Calculated properties

We ran GLLB-SC on ordered Ge0.5Si0.5O2 (C2, monoclinic) ((001)-plane biaxial strain: -1.6%) and found that its calculated band-gap energy is 7.89 eV.

We ran GW (G0W0@PBE) on fluorite CaF2 ((001)-plane biaxial strain: +1%) and found that its calculated band-gap energy is 10.44 eV. When unstrained CaF2 (Fm-3m) is measured, the optical gap is 11.11 eV (single crystal, synchrotron normal-incidence reflectance).

We ran DFT (LDA) on RuCoAl2 (P4/mmm, tetragonal) ([110] axis strained uniaxially by +1%) and found that its calculated band-gap energy is 0.00 eV.

When GaSb3Se3Te3 (Cm, monoclinic) is calculated with optB88-vdW, the calculated band-gap energy is 0.00 eV.

When Sr2BiNbO6 (I4/m, tetragonal) is calculated with AM05, the calculated band-gap energy is 2.14 eV.

When HfTi3O8 (P2/m) (-1.5% biaxial strain in the (100) plane) is calculated with DFT-HSE06, the calculated band-gap energy is 3.67 eV.

When wurtzite AlN (P63mc) (+3.6% biaxial strain in the (0001) plane) is calculated with HSE06@PBE, the calculated band-gap energy is 4.77 eV. Measurements on unstrained AlN (wurtzite, P63mc) find a band gap of 5.9 eV (300 K).

We ran DFT-r2SCAN on ZrWO5 (I4mm, tetragonal) and found that its calculated band-gap energy is 1.75 eV.

When ordered Cd0.25Mg0.5Zn0.25S0.75Se0.25 (Cm, monoclinic) ((001)-plane biaxial strain: -1.2%) is calculated with PBE0@PBE, the calculated band-gap energy is 3.77 eV.

When sodalite-type MgO is calculated with mBJ, the calculated band-gap energy is 5.40 eV. As measured, MgO (rock salt, Fm-3m) has a band gap of 7.7 eV.

We ran DFT-PBE on GaAlSb2 (Cm) (+2.25% shear strain between [100] and [010]) and found that its calculated band-gap energy is 0.44 eV.

We ran GW (G0W0@PBE) on ordered Sc0.75In0.25N (Cmmm, orthorhombic) and found that its calculated band-gap energy is 1.71 eV.